First-principles data

Crystal & Space group & System & Theory & Remark & Result & measured \\
\hline
tetragonal NiLaSi(100) surface & I41md, no. 109 & thickness t = 6.3 Å & DFT-r2SCAN & - & calculated band gap Eg 0.0 eV & bulk NiLaSi (I41md): band gap = 0 eV (a metal, no gap) \\
rhombohedral ordered ZnSe0.8Te0.2(11-20) surface & R3m, no. 160 & thickness t = 8.0 Å & DFT-PBEsol & - & calculated lowest direct band-gap energy E_dir 2.159 eV & - \\
rhombohedral ordered Ba0.5Sr0.5TiO3 & R3m, no. 160 & - & DFT-PBEsol & - & mean atomic volume 12 A^3/atom & - \\
monoclinic GeSi2N4 & P21/m, no. 11 & neutral silicon vacancy (site 1 of 2), 28-atom cell, μi = μi(pure element) & SevenNet-l3i5+D3(BJ) (machine-learned potential) & - & defect formation enthalpy ΔHf 11.5 eV & - \\
monoclinic MoTi3Zr2N6 & Cm, no. 8 & - & DFT-PBE & doubtful: it includes the strain energy of another functional's geometry & enthalpy of formation -1.7 eV/atom & - \\
trigonal ordered ZrS0.5SeTe0.5 & P3m1, no. 156 & bismuth replacing tellurium (site 2 of 2), site fraction 1/8 & DFT-r2SCAN & - & density of electronic states g(E) within roughly 0.4 eV on either side of the Fermi level 0.355 states/eV per atom & - \\
monoclinic ordered W0.75Mo0.25SeTe0.25S0.75 & Pm, no. 6 & - & PBE+D3(BJ) & - & hole effective mass (harmonic mean over directions) 0.879 m_0; energy relative to the composition-weighted average of W3MoSe4Te4 and W3MoSe4S4 in their Pm forms 5.419 meV/atom & - \\
orthorhombic ordered W0.5Mo0.5Si2 & Imma, no. 74 & - & DFT-PBEsol & - & lattice parameter along the a axis 4.521 Å; unit cell dimension b 7.818 Å; c 9.042 Å; ρ_calc 8.150 g cm⁻³; mean nearest-neighbour distance 2.589 Å; shortest interatomic contact 2.578 Å & - \\
orthorhombic PtNiGeSi(100) surface & Pmn21, no. 31 & thickness t = 7.1 Å & DFT-PBEsol & - & surface energy σ 1.7 J m⁻² & - \\
beta-tin(IV) nitride & - & neutral tin vacancy, 28 atoms/cell & DFT-PBE & doubtful & highest spin magnetic moment among all atomic sites 0.708 μB & - \\
RuCuAl4 & R-3m & neutral Al-on-Ru antisite, 24-atom cell, from the pure elements & SevenNet-0 (machine-learned potential) & - & defect formation enthalpy ΔHf 1.0 eV & - \\
NaCl-type tin(II) selenide & - & aluminum replacing tin, site fraction 1/16 & DFT-PBEsol & - & calculated occupied-unoccupied gap 0.000 eV & - \\
rhombohedral chromium trichloride & R-3, no. 148 & sheet, 1-layer & DFT (LDA) & - & VBM depth below vacuum 6.5 eV & - \\
hexagonal NaK2Sb & P63mc, no. 186 & - & MS2 & - & enthalpy of formation -0.4 eV/atom & - \\
zinc blende Si0.5Ge0.5 & - & - & DFT-PBE & - & mean atomic volume 22 A^3/atom & - \\
orthorhombic RuTi2CN2 & Imm2, no. 44 & - & DFT-PBEsol & doubtful: it relaxed to a cell whose proportions differ from the given one's by over 8% & mean atomic volume 10 A^3/atom & - \\
Fe2Ni & - & (10-10) film, about 10 Å thick ({211} on the underlying cubic axes), with Ru for the outermost Fe & DFT (LDA) & - & electron work function 5.1 eV & - \\
germanium monoselenide & - & lead replacing germanium in a sheet, site fraction 1/16 & DFT-PBEsol & doubtful & VBM depth below vacuum 4.3 eV & - \\
ZrO2 & P42/nmc & (100) surface, 7.2 Å film & RPBE & - & electron affinity χ 2.5 eV & ZrO2 (phase not stated): electron affinity = 2.5 eV \\
orthorhombic Hf3WSe8 & Pmm2, no. 25 & bromine replacing selenium (site 2 of 4), site fraction 1/16 & optB88-vdW & - & density of electronic states g(E) within roughly 0.4 eV on either side of the Fermi level 0.513 states/eV per atom & - \\
trigonal Ga6TeS2Se3 & P321, no. 150 & - & PBE+D3(BJ) & - & effective mass of electrons 0.13 m_0 & - \\
rhombohedral ordered Zn0.5Cd0.5SnO3 & R3, no. 146 & - & DFT-PBEsol & - & effective mass of electrons 0.17 m_0 & - \\
rhombohedral ordered Sn0.25Si0.75 & R-3m, no. 166 & neutral silicon vacancy (next to 1 Si and 3 Sn), silicon-rich, 32 atoms/cell & PET-MAD-S 1.6 (machine-learned potential) & - & defect formation enthalpy ΔHf 1.5 eV & - \\
tetragonal ordered Ba1.5Sr1.5PbO & P-4m2, no. 115 & - & DFT-PBE & doubtful & elastic stiffness coefficient c44 29.39 GPa; Voigt-Reuss-Hill Poisson ratio ν_VRH 0.206 & - \\